Simulation summary

Within DD-RSH-CAM, a Cu-on-Ge substitution in CaIrO3-type MgGeO3 (1 out of 6) (remark: doubtful) is found to have a calculated widest gap near the Fermi level of 2.740 eV and a calculated gap between filled and empty levels of 0.000 eV. Experimentally, undoped MgGeO3 (Pbca) has an optical gap of 5.68 eV (polycrystal, 295 K, diffuse reflectance).
A Bi-on-Te substitution (site 2 of 7) in CdZn7SeTe7 in P1 (1 out of 14) was studied in r²SCAN, where its calculated widest gap near the Fermi level equals 0.943 eV and its calculated gap between filled and empty levels equals 0.000 eV.
Within r²SCAN, GaAlBP3 in Cm is found to have a calculated widest gap near the Fermi level of 1.124 eV and a calculated gap between filled and empty levels of 1.124 eV.
LiCa2AgCl6 in R3 was studied in LDA, where its calculated widest gap near the Fermi level equals 3.481 eV and its calculated gap between filled and empty levels equals 3.481 eV.
Within vdW-DF-cx, Ga6Al2P3As5 in Pm is found to have a calculated widest gap near the Fermi level of 1.181 eV and a calculated gap between filled and empty levels of 1.181 eV.
Within r²SCAN+D3(BJ), a Cd-on-In substitution (site 1 of 2) in InGaAs2 in Pmm2 (1 out of 6) is found to have a calculated widest gap near the Fermi level of 0.229 eV and a calculated gap between filled and empty levels of 0.000 eV. As measured, undoped Ga0.5In0.5As (alloy, F-43m) has a band gap of 0.75 eV.
An Er-on-Hf substitution (site 1 of 2) in Hf2GeSiO8 in Cmm2 (1 out of 8) was studied in HSEsol (remark: doubtful), where its calculated widest gap near the Fermi level equals 4.107 eV.
Within HSE, a neutral S monovacancy (site 1 of 2) in RbKSc2S4 in P-6m2 (32-atom simulation cell) is found to have a calculated widest gap near the Fermi level of 2.273 eV, a net spin moment of the cell of 0.000 μB and a largest spin moment on one atom of 0.000 μB.
AuPSe4 in P-1 was studied in rVV10, where its calculated widest gap near the Fermi level equals 0.641 eV and its calculated gap between filled and empty levels equals 0.641 eV.
Within LDA, Ba2Se3S in P1 is found to have a calculated widest gap near the Fermi level of 0.780 eV and a calculated gap between filled and empty levels of 0.780 eV.
Within HSE, RbPt2Se3 in R-3m is found to have a calculated widest gap near the Fermi level of 1.724 eV and a calculated gap between filled and empty levels of 1.724 eV.
A neutral N monovacancy (4-fold site) in Li3H3N2 in Pm (32-atom simulation cell) was studied in LDA, where its calculated widest gap near the Fermi level equals 1.736 eV and its calculated gap between filled and empty levels equals 0.000 eV.